Simulation summary

PBEsol+D3(BJ) run on trigonal ordered Ga0.5Al0.5P (space group P3m1), Pb(Al) center (site 2 of 3), substituted fraction x = 1/9 (remark: doubtful: it includes the strain energy of another functional's geometry) finished: substitution energy = 2.43 eV
DFT (LDA) run on monoclinic MgCdZnO3 (space group P21), neutral V(O) center (next to 1 Cd, 1 Mg and 2 Zn), supercell size: 24 atoms, reference: pure elements (remark: doubtful: it includes the strain energy of another functional's geometry) finished: defect formation energy = 4.21 eV
DFT (LDA) run on hexagonal Hf3Sb2S3 (space group P-62m), (10-10) facet, 12.5 Å slab (remark: doubtful: it includes the strain energy of another functional's geometry) finished: surface energy = 1.37 J/m2
BLYP+D3 run on Sb2Se3 (space group Pnma), sheet, 2 layers finished: ionization energy = 5.05 eV; vs experiment: Sb2Se3 (orthorhombic, Pbnm setting, Pnma): ionisation energy 5.13 eV ((100) face, XPS valence band edge and secondary electron cut-off)
DFT (PBEsol) run on AgCu3Ni2Sn2 (space group Pm) finished: lattice constant a = 5.354 Å, lattice constant b = 4.322 Å, lattice constant c = 5.466 Å
DFT (PBE) run on PdTe2 (space group P-3m1), (11-20) surface, 10.1 Å film (remark: doubtful: it includes the strain energy of another functional's geometry) finished: surface energy = 0.60 J/m2
vdW-DF-C09 run on tetragonal Ba3HfNb2O9 (space group P4/mmm), neutral V(O) center (site 4 of 4), supercell size: 30 atoms, reference: pure elements (remark: doubtful: it includes the strain energy of another functional's geometry) finished: defect formation energy = 7.29 eV
DFT (PBE) run on orthorhombic PtRu2GaAl2 (space group Cmmm), (100) facet, 8.5 Å slab finished: surface energy = 1.93 J/m2
DFT (PBE) run on Pd2Pt2Cd8Mg3Zn (space group Fmm2) finished: calculated band gap = 0.00 eV
DFT (PBE) run on trigonal MgZn2O3 (space group P3m1), (11-20) facet, 8.2 Å slab finished: surface energy = 1.01 J/m2
PET-OMat-S (machine-learned potential) run on zincblende cadmium sulphide (space group F-43m), (110) facet, 8.3 Å slab finished: surface energy = 0.35 J/m2
DFT (r2SCAN) run on wurtzite InN (space group P63mc), (11-20) surface, 7.1 Å film finished: ionization energy = 5.46 eV
MACE-MPA-0 (machine-learned potential) run on MoTaS3Se (space group P3m1), I substituting for Se, 1 in 4 (remark: doubtful: it includes the strain energy of another functional's geometry) finished: substitution energy = 1.49 eV
DFT (r2SCAN) run on orthorhombic ordered AlP0.25As0.75 (space group Pmm2) finished: volume = 22.2 Å³/atom
PW91 run on tetragonal CoCuAl2 (space group P4/mmm), neutral Cu(Al) center, 32-atom simulation cell finished: density of states within about 0.4 eV of the Fermi level = 0.437 states/eV per atom, spin polarisation near the Fermi level = 1.22 %, net spin moment of the cell = 3.247 μB, largest spin moment on one atom = 0.439 μB
PBE+D3(BJ) run on monoclinic ordered W0.5Mo0.5Te2 (space group P21/m), Sb(Te) center (site 4 of 4), dopant: Sb, 6.25% finished: density of states within about 0.4 eV of the Fermi level = 0.324 states/eV per atom
DFT (PBEsol) run on orthorhombic Ga2AlAs2Sb (space group Pmn21) finished: volume = 24.8 Å³/atom
DFT (PBE) run on rocksalt titanium mononitride, (110) facet, 8.9 Å slab finished: calculated band gap = 0.00 eV; vs experiment: bulk TiN (rock-salt (B1), Fm-3m): band gap 0 eV (a metal, no gap)
DFT (r2SCAN) run on trigonal Sn6C5Ge (space group P3m1), As(C) center (site 5 of 5), substituted fraction x = 1/15 (remark: doubtful: it includes the strain energy of another functional's geometry) finished: substitution energy = 0.07 eV
AM05 run on monoclinic Cr2TiS4 (space group C2/m) finished: net moment = 0.84 μB/atom
DFT (LDA) run on PbSn2O3 (space group P21/m) finished: density of states within about 0.4 eV of the Fermi level = 0.035 states/eV per atom
MACE-MPA-0 (machine-learned potential) run on monoclinic CdCuSeSO8 (space group Cm) (remark: doubtful: the cell and its end members may not have kept one structure) finished: energy of mixing from Cd2SeSO8 and Cu2SeSO8 in the Amm2 structure = 2.036 meV/atom
DFT (PBE) run on zincblende boron arsenide, (110) facet, 15.3 Å slab finished: ionization energy = 5.09 eV
DFT (PBE) run on hexagonal WSn2 (space group P6222), (0001) facet, 10.0 Å slab finished: mean distance to the nearest neighbour = 2.787 Å, distance between the film's outermost nuclei = 7.855 Å, shortest distance between two atoms = 2.696 Å
MACE-MPA-0 (machine-learned potential) run on MgZnSi2O6 (space group Cm) (remark: doubtful: the cell and its end members may not have kept one structure) finished: energy of mixing from MgSiO3 and ZnSiO3 in the C2/m structure = 7.486 meV/atom
DFT (PBEsol) run on PdCoOS (space group R3m) finished: lattice constant a = 3.018 Å, lattice constant c = 19.06 Å
DFT (LDA) run on rhombohedral IGZO (space group R3m), (11-20) facet, 8.3 Å slab finished: electron affinity = 5.09 eV
DFT (PBEsol) run on hexagonal lanthana (space group P-3m1), (11-20) facet, 9.8 Å slab finished: surface energy = 1.10 J/m2
DFT (PBE) run on monoclinic ordered Hf0.5Zr0.5O2 (space group P21/m), (010) facet, 3.6 Å slab finished: electron affinity = 2.47 eV
PBE+D3 run on orthorhombic CsKTe3 (space group Cmc21), (110) facet, 13.9 Å slab finished: ionization energy = 4.31 eV
SevenNet-l3i5 (machine-learned potential) run on orthorhombic K2AgNbS4 (space group Fddd) finished: energy of formation = -1.02 eV/atom
DFT (PBE) run on PdNiB (space group Pmn21), (100) surface, 6.1 Å film finished: mean distance to the nearest neighbour = 1.983 Å, distance between the film's outermost nuclei = 4.715 Å, shortest distance between two atoms = 1.921 Å